* GaIn2LuO6 (R3): HSE06@PBE calculated E_gap 3.44 eV
* MgLa2O4 (I4/mmm), +1.6% biaxial strain in the (001) plane, other dimensions held: HSE06@PBE calculated minimum direct band gap 4.464 eV
* anatase HfO2 (I41/amd): HSE06@PBE calculated minimum direct band gap 6.558 eV; vs observed: HfO2 (monoclinic, P21/c): smallest direct gap = 5.61 eV (powder, 300 K, diffuse reflectance)
* pyrite-type CdS2: rSCAN ΔE_f -0.49 eV atom⁻¹